Computed values

* Na$_2$SiS$_3$ (Cc, No. 9): r²SCAN+rVV10 V/N 22 Å³ per atom
* Zn3In2S6 (P3m1): r²SCAN+rVV10 theoretical direct band gap 0.32 eV [expt.: band gap = 2.8 eV (optical absorption)]
* eta-Ti$_3$NiAl$_2$O: r²SCAN with the coupling to phonons electronic heat capacity coefficient calculated with r2SCAN, after any correction for spin-orbit interaction 12.33 mJ/(mol K²)
* Al5As3Se2S (Pmm2), carriers: both: a thermal average over PBEsol's bands (fitted to HSE06's) conduction-band conductivity mass m*$_σ$ based on HSE06 band energies 0.402 m_0
* Sr3TiNb4O15 (Pc): r²SCAN r2SCAN electronic dielectric constant 4.92
* RbAu$_3$Se$_2$ (P$\bar{3}$m1, No. 164): r²SCAN+rVV10 theoretical direct band gap 2.09 eV
* ordered Sr$_{0.2}$Ca$_{0.8}$O (I4/m, No. 87), carriers: electrons: PBEsol, with HSE06's band energies mobility of electrons along the most favourable axis, calculated with full matrix elements 64 cm²/Vs, electron mobility perpendicular to the c axis in a tetragonal, trigonal or hexagonal crystal 57 cm²/Vs, μ$_e$ ∥ c in a uniaxial crystal 64 cm²/Vs, product of the electron mobility and the 3/2 power of the relative DOS effective mass 74 cm²/Vs, electron momentum scattering time 19 fs, magnitude of the thermoelectric power α for electron doping of 10¹⁸ cm⁻³ within that model 470 μV/K
* Ag$_2$HgGeTe$_3$S (Cm, No. 8): r²SCANh theoretical band gap 0.8 eV